1. cubic Na2S: PBEsol volume 23.0 Å³/atom; vs observed: volume = 23.39 Å³/atom (diffraction)
2. vacancy-ordered double perovskite Cs2SnCl6 (space group Fm-3m), at 3 GPa: PBEsol volume 26.3 Å³/atom; vs observed: Cs2SnCl6 (Fm-3m) at ambient pressure: volume = 30.78 Å³/atom (diffraction)
3. cubic BAs (space group F-43m, no. 216): PBE volume 14.0 Å³/atom; vs observed: volume = 13.63 Å³/atom (diffraction)
4. body-centered cubic K: PBE+D3(BJ) volume 68.8 Å³/atom; vs observed: volume = 72.23 Å³/atom (78 K, diffraction)
5. ordered GaP0.5As0.5 (space group P-4m2, no. 115): PBE volume 22.6 Å³/atom
6. HAlO2 (space group Pmn2_1, no. 31), under biaxial strain of -1.5% in the (001) plane: PBEsol volume 6.8 Å³/atom; vs observed: unstrained HAlO2 (Pmn21): volume = 7.05 Å³/atom (diffraction)
7. AlB2-type TiB2 (space group P6/mmm, no. 191), at 5 GPa: LDA volume 8.0 Å³/atom; vs observed: TiB2 (P6/mmm) at ambient pressure: volume = 8.55 Å³/atom (diffraction)
8. TiNbCN (space group Pmm2, no. 25): r2SCAN volume 10.8 Å³/atom
9. bcc Na: r2SCAN volume 37.7 Å³/atom; vs observed: volume = 37.98 Å³/atom (78 K, diffraction)
10. BaAl4 (space group I4/mmm, no. 139): PBE volume 23.6 Å³/atom
11. ZrPtGe (space group F-43m, no. 216), under biaxial strain of +2% in the (111) plane: PBEsol volume 19.6 Å³/atom; vs observed: unstrained ZrPtGe (Pnma): volume = 16.91 Å³/atom (295 K, diffraction)
12. 2H-SnS2 (space group P-3m1): PBE+D3(BJ) volume 22.5 Å³/atom